Q: What does HSE06 hybrid DFT give for Zn<sub>2</sub>Mg<sub>2</sub>SeTe<sub>3</sub> (space group R3m, rhombohedral) (+1% [11-20] uniaxial strain)?
A: The lattice constant a is 4.364 Å, the lattice constant c is 42.87 Å, the density is 4.487 g/cm³, the mean distance to the nearest neighbour is 2.632 Å, the shortest distance from Se to its first shell of neighbours is 2.479 Å and the longest distance from Se to its first shell of neighbours is 2.633 Å.

Task: estimate the r2SCAN meta-GGA result for GaAl<sub>3</sub>N<sub>3</sub>P (space group Amm2, orthorhombic).
Answer: lattice constant a 3.293 Å, lattice constant b 6.698 Å, lattice constant c 9.238 Å, density 3.646 g/cm³, mean distance to the nearest neighbour 1.983 Å and shortest distance from N to its first shell of neighbours 1.937 Å

Task: estimate the r2SCAN meta-GGA result for layered LiNbO<sub>2</sub> (+3% [11-20] uniaxial strain).
Answer: lattice constant a 2.909 Å, lattice constant c 10.38 Å, density 5.653 g/cm³, mean distance to the nearest neighbour 2.090 Å, shortest distance from O to its first shell of neighbours 2.079 Å and longest distance from O to its first shell of neighbours 2.157 Å
In the lab, unstrained LiNbO2 (P63/mmc) shows a = 2.921, c = 10.459 Å (diffraction).

Q: What does r2SCAN meta-GGA give for ZnGeP<sub>2</sub> (space group P-4m2, tetragonal) (under biaxial strain of +3% in the (001) plane)?
A: The lattice constant a is 3.920 Å, the lattice constant c is 5.336 Å, the density is 4.050 g/cm³, the mean distance to the nearest neighbour is 2.363 Å, the shortest distance from P to its first shell of neighbours is 2.355 Å and the longest distance from P to its first shell of neighbours is 2.387 Å.
Experiment gives unstrained ZnGeP2 (I-42d) a density of 4.12 g/cm³ (single crystal).

Q: What does r2SCAN meta-GGA give for Ti2PtPd (space group Cmmm)?
A: The lattice constant a is 5.640 Å, the lattice constant b is 7.699 Å, the lattice constant c is 2.814 Å, the density is 10.79 g/cm³ and the mean distance to the nearest neighbour is 2.770 Å.

Task: estimate the r2SCAN meta-GGA result for B<sub>7</sub>N<sub>4</sub>P<sub>3</sub> (space group I-4m2, tetragonal) (under 3 GPa pressure).
Answer: lattice constant a 2.840 Å, lattice constant c 27.95 Å, density 3.309 g/cm³, mean distance to the nearest neighbour 1.723 Å, shortest distance from N to its first shell of neighbours 1.652 Å and longest distance from N to its first shell of neighbours 1.662 Å

Task: estimate the r2SCAN meta-GGA result for Ti2TaAl3 (space group P2/m).
Answer: lattice constant a 3.981 Å, lattice constant b 4.080 Å, lattice constant c 6.289 Å, density 6.127 g/cm³, mean distance to the nearest neighbour 2.807 Å and mean distance from Ta to its 12 nearest neighbours 2.838 Å

Q: What does HSE06 hybrid DFT give for thortveitite-type Sc<sub>2</sub>Ge<sub>2</sub>O<sub>7</sub> (space group C2/m, monoclinic)?
A: The lattice constant a is 6.544 Å, the lattice constant b is 8.719 Å, the lattice constant c is 4.923 Å, the density is 4.208 g/cm³, the mean distance to the nearest neighbour is 1.803 Å and the β of the conventional cell is 102.7 °.

Q: What does r2SCAN meta-GGA give for ScRhTe (space group F-43m)?
A: The lattice constant a is 6.276 Å, the density is 7.400 g/cm³, the mean distance to the nearest neighbour is 2.718 Å and the mean distance from Te to its 4 nearest neighbours is 2.718 Å.

Q: What does r2SCAN meta-GGA give for NbWIr<sub>2</sub> (space group Pmmm, orthorhombic)?
A: The lattice constant a is 2.802 Å, the lattice constant b is 3.901 Å, the lattice constant c is 5.613 Å, the density is 17.89 g/cm³ and the mean distance to the nearest neighbour is 2.758 Å.

Task: estimate the DFT (PBEsol) result for SrHN (space group Cmcm, orthorhombic).
Answer: lattice constant a 5.150 Å, lattice constant b 6.290 Å, lattice constant c 5.420 Å, density 3.882 g/cm³ and mean distance to the nearest neighbour 1.505 Å

Q: What does r2SCAN meta-GGA give for Ca<sub>2</sub>PtPd (space group Fm-3m, cubic)?
A: The lattice constant a is 6.966 Å, the density is 7.499 g/cm³ and the mean distance to the nearest neighbour is 3.016 Å.

Q: What does r2SCAN meta-GGA give for Mg3NBi (space group Pm-3m) (at 5 GPa)?
A: The lattice constant a is 4.308 Å, the density is 6.144 g/cm³, the mean distance to the nearest neighbour is 2.333 Å, the shortest distance from Bi to its first shell of neighbours is 3.046 Å, the longest distance from Bi to its first shell of neighbours is 3.046 Å and the change in volume is -5.307 %.

Task: estimate the r2SCAN meta-GGA result for Sn<sub>3</sub>SiGe<sub>4</sub> (space group Pmm2, orthorhombic) (under 6 GPa pressure).
Answer: lattice constant a 4.088 Å, lattice constant b 4.124 Å, lattice constant c 11.71 Å, density 5.673 g/cm³, mean distance to the nearest neighbour 2.485 Å and shortest distance from Si to its first shell of neighbours 2.408 Å

Task: estimate the r2SCAN meta-GGA result for Sc<sub>2</sub>AsS (space group C2/m, monoclinic).
Answer: lattice constant a 6.553 Å, lattice constant b 3.785 Å, lattice constant c 6.544 Å, density 4.273 g/cm³, mean distance to the nearest neighbour 2.671 Å and mean distance from As to its 6 nearest neighbours 2.679 Å

Task: estimate the r2SCAN meta-GGA result for rock-salt HfC (space group Fm-3m).
Answer: lattice constant a 4.640 Å, density 12.66 g/cm³, mean distance to the nearest neighbour 2.320 Å, shortest distance from Hf to its first shell of neighbours 2.320 Å and longest distance from Hf to its first shell of neighbours 2.320 Å
Experiment gives it a = 4.648 Å (B1) and a density of 12.67 g/cm³ (rock salt, theoretical density).